Cd3 Mg2 S5 (space group R3m, rhombohedral) / DFT (r2SCAN) / density: 3.74 g/cm³ / energy above competing phases: 13 meV/atom / cohesive energy: 3.27 eV/atom
La1 Na1 S2 (space group I41/amd, tetragonal) / DFT (r2SCAN) / density: 3.67 g/cm³ / cohesive energy: 4.86 eV/atom
F2 Ne1 O1 V1 (space group P4mm, tetragonal), bands: r2scan / DFT (r2SCAN) / width W of the frontier d bands: 5.46 eV / strongest hopping in the frontier d bands: 0.551 eV / spread of the frontier d orbitals' levels: 3.12 eV
Ge1 Ni1 Sc2 (space group Amm2, orthorhombic) / DFT (PBE) / density: 5.09 g/cm³ / energy above competing phases: 55 meV/atom / cohesive energy: 4.87 eV/atom / states at Fermi level: 0.57 per eV per atom
Ag2 Cs2 Te4 Zr1 (space group C222, orthorhombic) / DFT (r2SCAN) / volume: 37.6 Å³/atom; vs measured: volume 35.74 Å³/atom (diffraction)
Ba1 O4 Ru2 (space group P21/m, monoclinic), without spin polarization / DFT (r2SCAN) / calculated band gap: 0.23 eV
CdCl2-type NiI2 (space group R-3m) / r²SCAN+rVV10 / density: 5.92 g/cm³ / energy above competing phases: -180 meV/atom / cohesive energy: 2.94 eV/atom; vs measured: density 5.83 g/cm³ (hexagonal), cohesive energy 2.48 eV per atom (heats of formation)
Ba1 Fe2 O4 (space group P6322, hexagonal) / r²SCAN+rVV10 / formation energy: -2.18 eV/atom
Au1 I5 Mo3 Se1 (space group P-1, triclinic), without spin polarization / DFT (r2SCAN) / formation energy: -0.43 eV/atom
Be1 Cu1 Li1 S2 (space group Fdd2, orthorhombic) / r²SCANh / net magnetic moment: 0.00 μB/atom
Cr1 Mg2 Mn1 O6 (space group P1, triclinic) / r²SCAN+U / largest atomic moment: 2.63 μB / magnetisation: 0.60 T / lead of parallel spins over the best other order: 3 meV per magnetic atom
matlockite-type BiOCl / DFT (r2SCAN) / density: 7.52 g/cm³ / energy above competing phases: -98 meV/atom / cohesive energy: 3.56 eV/atom; vs measured: density 7.72 g/cm³ (bismoclite)
Ba1 Cr1 La1 O6 Ti1 (space group F-43m, cubic) / r²SCAN+U / net magnetic moment: 0.00 μB/atom
Na4SiO4 (space group P-1) / DFT (PBE) / net magnetic moment: 0.00 μB/atom
Ge1 Te1 Zr1 (space group P4/nmm, tetragonal) / optB86b-vdW / formation energy: -0.84 eV/atom
Mo9 P1 (space group Cmcm, orthorhombic) / DFT (PBE) / density: 9.61 g/cm³ / energy above competing phases: 84 meV/atom / cohesive energy: 6.09 eV/atom / states at Fermi level: 0.68 per eV per atom
Cr1 F6 Ni1 Rb1 (space group Imma, orthorhombic) / r²SCAN+U / formation energy: -2.85 eV/atom
Ta5Ge4 (space group I4/m) / DFT (r2SCAN) / volume: 18.7 Å³/atom
Al3 Gd2 Ru1 (space group P63/mmc, hexagonal) / DFT (PBE) / largest atomic moment: 7.04 μB / magnetisation: 1.41 T / size of the spin polarisation at Fermi level: 7 % / lead of parallel spins over the best other order: 1 meV per magnetic atom
Br1 Cl1 Tl2 (space group Pmn21, orthorhombic) / r²SCAN+rVV10 / net magnetic moment: 0.00 μB/atom
F1 Lu1 S1 (space group P4/nmm, tetragonal) / r²SCAN+rVV10 / formation energy: -3.28 eV/atom
Co1 I2 (space group Pnnm, orthorhombic) / r²SCAN+U+rVV10 / largest atomic moment: 2.60 μB / magnetisation: 0.00 T / lead of parallel spins over the best other order: -41 meV per magnetic atom
Au1 Hf1 Ni1 (space group I4mm, tetragonal) / DFT (r2SCAN) / volume: 16.1 Å³/atom
Cs1 Mn1 Se3 Y1 (space group Cmcm, orthorhombic) / r²SCAN+rVV10 / volume: 30.2 Å³/atom
Cr1 Ge1 O3 (space group P21/c, monoclinic) / r²SCAN+U / largest atomic moment: 3.14 μB / magnetisation: 0.00 T / lead of parallel spins over the best other order: -2.3 meV per magnetic atom
BPO3F2 (space group Cc) / DFT (PBE) / net magnetic moment: 0.00 μB/atom
Ba1 Mg1 O4 Th1 (space group Cmc21, orthorhombic) / DFT (r2SCAN) / formation energy: -3.22 eV/atom
SrU2Se4 (space group I-42d) / DFT (PBE) / volume: 25.1 Å³/atom
F8 Mn2 Rb1 (space group P2/m, monoclinic) / r²SCAN+U / largest atomic moment: 3.17 μB / magnetisation: 0.45 T / lead of parallel spins over the best other order: 0.0 meV per magnetic atom
F6 Mn2 Ni1 (space group P-31m, trigonal) / DFT (r2SCAN) / density: 4.38 g/cm³ / energy above competing phases: 47 meV/atom / cohesive energy: 4.45 eV/atom
Cu1 S2 Ta1 (space group P63mc, hexagonal) / DFT (PBE) / density: 7.79 g/cm³ / energy above competing phases: 62 meV/atom / cohesive energy: 5.22 eV/atom / states at Fermi level: 0.04 per eV per atom
Bi1 Cl1 F6 Rb1 (space group Pm, monoclinic) / DFT (r2SCAN) / volume: 24.8 Å³/atom